Computed values

With HSE06, we obtain for F6K2MgNb2O4 (Fmm2, #42) a theoretical smallest direct band-gap energy Eg,dir of 4.60 eV and a theoretical band-gap energy (incl. SOC) of 3.45 eV.
With r2SCAN, we obtain for the (110) surface of γ-TeO2 (P212121) a surface formation energy of 0.35 J/m2.
With r2SCAN, we obtain for YAl2 intermetallic (I41/amd, #141) a B0 of 73 GPa. As measured, YAl2 (Fd-3m) has a bulk modulus of 80 GPa.
Calculations on CsSc16N16 (cesium scandium nitride) (I4/mmm, #139) with r2SCAN yield a V/N of 12.4 Å3/atom.
Calculations on LaIrSi (lanthanum iridium silicide) (P213, #198) (without spin polarization) with r2SCAN yield a V/N of 22.0 Å3/atom. Measurements on LaIrSi (P213) find a volume of 21.47 Å³/atom (diffraction).
With r2SCAN, we obtain for CSiThW2 (Cmcm, #63) a G-modulus of 89 GPa and a Young's modulus of 234 GPa.
Calculations on Sc3HfB6 (scandium hafnium boride) (Amm2, #38) with r2SCAN yield a V/N of 11.2 Å3/atom.
Calculations on Ni5O6 (nickel oxide) (C2/m, #12) with HSE06 yield a formation energy of -1.27 eV atom⁻¹.
With r2SCAN, we obtain for Pd2AlO6 (palladium aluminum oxide) (Pbcn, #60) a crystal density of 6.28 g/cm³, a formation energy ΔEcp relative to the most competing phases of 80 meV/atom, a cohesive energy of the solid of 4.34 eV atom⁻¹ and a total density of states (TDOS) at EF of 0.26 per eV per atom.
With r²SCAN+rVV10, we obtain for Mg9CdZn10O20 (magnesium cadmium zinc oxide) (Pm, #6) a crystal density of 4.55 g/cm³, a formation energy ΔEcp relative to the most competing phases of 65 meV/atom and a cohesive energy of the solid of 4.47 eV atom⁻¹.
Calculations on Ge2O6Ti (P312, #149) with HSE06 yield a theoretical smallest direct band-gap energy Eg,dir of 3.84 eV, a theoretical band-gap energy (incl. SOC) of 3.84 eV, a crystal density of 5.61 g/cm³ and a formation energy ΔEcp relative to the most competing phases of 67 meV/atom.
With r²SCANh, we obtain for Ca12Cr11TaO48 (C222) a formation energy of -2.44 eV atom⁻¹.
With r2SCAN, we obtain for YHf4N6 (yttrium hafnium nitride) (Cmcm, #63) a G-modulus of 140 GPa and a Young's modulus of 349 GPa.
With r²SCAN+rVV10, we obtain for BiAlO4 (bismuth aluminum oxide) (Cmmm, #65) a B0 of 199 GPa.
With r2SCAN, we obtain for Cu2ZnSiS4 (P-421m) a theoretical smallest direct band-gap energy Eg,dir of 1.68 eV. In the lab, Cu2ZnSiS4 (wurtz-stannite, Pmn21) shows a smallest direct gap of 3.48 eV (single crystal, E parallel to c, extrapolated to 0 K, piezoreflectance).
Calculations on Hf6Be2PbSi4Te2 (Cmmm) with r²SCAN+rVV10 yield a crystal density of 9.99 g/cm³, a formation energy ΔEcp relative to the most competing phases of 29 meV/atom, a cohesive energy of the solid of 5.75 eV atom⁻¹ and a total density of states (TDOS) at EF of 0.30 per eV per atom.
Calculations on the (01-15) surface of Mg2SnI6 (R3m) with r²SCAN+rVV10 yield a surface formation energy of 0.15 J/m2.
With r²SCANh, we obtain for Ag14Ga7In6O28Tl (P-3, #147) a V/N of 13.3 Å3/atom.
With HSE06, we obtain for Ba2(SO4)2·H2O (P3121, #152) a theoretical energy gap of 7.31 eV.
Calculations on H26K28O (R3m, #160) with r²SCAN+rVV10 yield a G-modulus of 8 GPa and a Young's modulus of 21 GPa.
Calculations on LaCuAs2 (P4/nmm) with r²SCAN+rVV10 yield a crystal density of 7.09 g/cm³, a formation energy ΔEcp relative to the most competing phases of -16 meV/atom, a cohesive energy of the solid of 4.63 eV atom⁻¹ and a total density of states (TDOS) at EF of 0.22 per eV per atom.
With DD-r²SCANH with spin-orbit coupling, we obtain for O4TeZr (P21/c, #14) a smallest vertical gap relative to the band gap Eg, both from DD-r2SCANH of 0.07 eV.
Calculations on Bi2S (bismuth sulfide) (P-3m1, #164) with r²SCAN+rVV10 yield a crystal density of 8.28 g/cm³, a formation energy ΔEcp relative to the most competing phases of 49 meV/atom, a cohesive energy of the solid of 2.93 eV atom⁻¹ and a total density of states (TDOS) at EF of 0.10 per eV per atom.
With r2SCAN, we obtain for a (130)-oriented surface of ZrGe2 (zirconium germanide) (Cmcm, #63) a WF of 4.16 eV.
With r2SCAN, we obtain for Zr3C2Bi2 (P-3m1) a formation energy of -0.79 eV atom⁻¹.
Calculations on Sr2Ta2O7 (strontium tantalum oxide) (Cmc21, #36) with r²SCAN+rVV10 yield a theoretical energy gap of 3.51 eV. When Sr2Ta2O7 (Cmcm) is measured, the band gap is 4.5 eV.
With HSE06, we obtain for F2Mg2Se (I41/amd, #141) a V/N of 18.1 Å3/atom.
Calculations on As2CdMgSr2Te (R3m, #160) with r²SCAN+rVV10 yield a B0 of 48 GPa.
With r²SCAN+rVV10, we obtain for Ge6La6S22V5 (P-1, #2) a formation energy of -1.43 eV atom⁻¹.
With r²SCAN+rVV10, we obtain for SSeZr (P3m1, #156) a net magnetic moment μ of 0.00 μB per atom.
With PBEsol, we obtain for a (041)-oriented surface of WSi2 (tungsten silicide) (C2/m, #12) a WF of 4.81 eV. When WSi2 (I4/mmm) is measured, the work function is 4.7 eV (approximate mid-value of reported values).
With r2SCAN, we obtain for CaScMg7Sn intermetallic (P4/mmm, #123) a net magnetic moment μ of 0.00 μB per atom.